| Compound | Symmetry | Case | Functional | Remark | Formation enthalpy [eV atom⁻¹] | experimental value |
|---|---|---|---|---|---|---|
| Hg2 Te3 Zn1 | Imm2, orthorhombic | - | MACE-MPA-0 (machine-learned potential) | - | -0.28 | - |
| demicheleite-(I) (bismuth sulfide iodide) | Pnma, orthorhombic | - | AM05 | - | -0.44 | formation enthalpy -121.2 kJ/mol, or -0.4187 eV/atom (powder, 298 K, EMF with an ionic-liquid electrolyte) |
| S5 Se3 Sn4 | Cm, monoclinic | 2D sheet, number of layers: 1 | PBE+D3 | doubtful: it includes the strain energy of another functional's geometry | -0.35 | - |
| Al8Te2Se3S3 | P3m1 | - | PET-OMat-S+D3(BJ) (machine-learned potential) | - | -0.61 | - |
| Cd1 Se2 Zn1 | Cm, monoclinic | - | GGA-PBEsol | - | -0.59 | - |
| Mo2 Re1 S3 Se3 | Cm, monoclinic | 2D sheet, number of layers: 1 | PET-OMAD-S (machine-learned potential) | doubtful: it includes the strain energy of another functional's geometry | -0.65 | - |
| Ti3Co3GeSi2 | P-62m | - | LDA | doubtful: it includes the strain energy of another functional's geometry | -0.74 | - |
| S4 Se2 Sn3 | Cm, monoclinic | 2D sheet, number of layers: 1 | PBE+D3(BJ) | - | -0.38 | - |
| Ba2 Bi1 Cl2 O4 Sb1 | Amm2, orthorhombic | - | r²SCAN | doubtful: it includes the strain energy of another functional's geometry | -2.31 | - |
| Lu1 Ni4 P2 | P4₂/mnm, tetragonal | - | r²SCAN | doubtful: it includes the strain energy of another functional's geometry | -0.86 | - |
| 2H-CuAlO2 | P63/mmc | - | GGA-PBEsol | - | -2.12 | - |
| HfZrAu4 | C2/m | - | GGA-PBE | doubtful: it includes the strain energy of another functional's geometry | -0.55 | - |
| Cd1 S5 Zn4 | R3m, rhombohedral | - | RPBE | doubtful: it includes the strain energy of another functional's geometry | -0.69 | - |
| Al2 In2 P3 Sb1 | Amm2, orthorhombic | - | PET-OMAD-S (machine-learned potential) | - | -0.25 | - |
| yttrium monoaluminate | R32, rhombohedral | - | MACE-MPA-0+D3(BJ) (machine-learned potential) | - | -3.33 | YAlO3 (perovskite, Pnma): formation enthalpy -1813.4 kJ/mol (298 K) |
| Hf2TiC3 | Immm | - | WC | doubtful: it includes the strain energy of another functional's geometry | -1.01 | - |